- Ni$_{3}$Au intermetallic (space group #194): LDA (VWN) net magnetic moment μ 0.38 Bohr magnetons per atom; vs measured: Ni0.75Au0.25 (alloy, Fm-3m): saturation moment per atom = 0.32 μB (quenched solid solution, from saturation magnetisation extrapolated to 0 K)
- Co$_{2}$NiPtAl$_{4}$ intermetallic (space group #25): DFT-r2SCAN (remark: doubtful) min. optical phonon freq. at Γ (imag. as negative) 94.26 cm^-1
- Sn2GeSi5 (space group Imm2): SevenNet-l3i5 (machine-learned potential) formation enthalpy 0.16 eV atom⁻¹
- Heusler NbCo$_{2}$Al (space group #225), -1.5% strain applied along the [001] axis: PBEsol+DMFT largest screened d-shell local moment in the paramagnetic phase 0.538 μB, largest instantaneous d-shell magnetic moment 1.705 μB, QP mass enhancement 1.974
- Fr3HBr2 (space group P-3m1): DFT-PBEsol c$_{33}$ 16.06 GPa, c$_{44}$ 9.20 GPa, ν (Hill average) 0.282, aggregate compressional wave velocity V$_{P}$ 1.817 km/s, transverse sound velocity v$_{t}$ of the polycrystalline aggregate 1.002 km/s, θ$_{D}$^el 94.31 K
- In2Ga2PSb3 (space group R-3m): DFT (LDA) (remark: doubtful) mean density of states in a window of roughly ±0.2 eV centred on E$_{F}$ 0.503 states/eV per atom
- Sn$_{4}$Ge$_{5}$Si$_{5}$ (space group #160): rSCAN (remark: doubtful: it includes the strain energy of another functional's geometry) formation enthalpy 0.12 eV atom⁻¹
- ordered Ge$_{0.8125}$Sn$_{0.1875}$ (space group #160): PET-MAD-S 1.6 (machine-learned potential) formation enthalpy 0.04 eV atom⁻¹
- PbCoC2O6 (space group R-3m): DFT-PBEsol mean density of states in a window of roughly ±0.2 eV centred on E$_{F}$ 0.477 states/eV per atom, spin polarization around the Fermi energy -100 %, largest single-site spin moment (m$_{max}$) 2.481 μB
- monoclinic GaHfNaTe₄ (space group Cm, no. 8): AM05 theoretical bandgap energy 0.00 eV
- CaZrIrAl (space group F-43m): DFT-PBEsol min. optical phonon freq. at Γ (imag. as negative) 137.3 cm^-1, birefringence Δn (n$_{e}$ − n$_{o}$) 0.000
- Nb$_{2}$Rh$_{2}$GaBi intermetallic (space group #122): MACE-MPA-0 (machine-learned potential) bulk modulus K 151 GPa
- C$_{8}$H$_{12}$ (space group #15), P = 4 GPa: rVV10 volume 6.7 Å^3/atom; vs measured: C8H12 (C2/c) at ambient pressure: volume = 7.89 Å³/atom (133 K, diffraction)
- Cr$_{3}$Re$_{4}$ intermetallic (space group #139), shear strain of +1.5% between the [100] and [001] directions: DFT-r2SCAN mean nearest-neighbour distance 2.522 Å, shortest Re nearest-neighbour distance 2.545 Å, d$_{max}$ from Re to its first coordination shell 3.188 Å
- NaSb$_{3}$O$_{4}$Br$_{2}$ (space group #38): DFT-PBEsol direction-averaged hole mass m$_{h}$ (harmonic mean) 0.911 m_0, Voigt–Reuss–Hill shear modulus 28.74 GPa, Hill Young's modulus E$_{H}$ 72.89 GPa, ν (Hill average) 0.268, aggregate compressional wave velocity V$_{P}$ 3.974 km/s
- AlSCl (space group R3m): r2SCAN+D3(BJ) volume 22.9 Å^3/atom
- Ni$_{8}$PdAu$_{3}$ intermetallic (space group #187): DFT-PBEsol mean density of states in a window of roughly ±0.4 eV centred on E$_{F}$ 1.738 states/eV per atom, spin polarization around the Fermi energy -47.57 %, largest single-site spin moment (m$_{max}$) 0.652 μB
- ordered TiS$_{0.5}$Se$_{1.25}$Te$_{0.25}$ (space group #156), cell parameters taken from Zr$_{4}$S$_{2}$Se$_{5}$Te: DFT-r2SCAN theoretical bandgap energy 0.00 eV
- Hf$_{6}$PtAl$_{2}$ intermetallic (space group #189), +1.6% strain applied along the [1$\bar{1}$00] axis: DFT-PBEsol 589 nm reflectivity 53.79 %, refractive index at 589 nm 3.964, optical extinction coefficient at a wavelength of 589 nm 3.110, refractive index at 193 nm 1.553, optical extinction coefficient at a wavelength of 193 nm 2.022
- Cd2Sn2PSb3 (space group C2): DFT-r2SCAN volume 32.3 Å^3/atom
- TiFe$_{2}$Al intermetallic (space group #123), -2.25% equibiaxial strain in (100), other strain components zero: DFT-r2SCAN (remark: without LO-TO splitting) maximum zone-center phonon frequency (no LO-TO splitting) 379 cm^-1
- MgTiIrGa intermetallic (space group #216): RPA@r2SCAN formation enthalpy -0.59 eV atom⁻¹
- Fr$_{3}$Rb$_{2}$AgSbP (space group #160): PET-MAD-S 1.6 (machine-learned potential) volume 41.3 Å^3/atom
- NiRhPdGa (space group F-43m), +1% biaxial strain in the (001) plane: TM net magnetic moment μ 0.24 Bohr magnetons per atom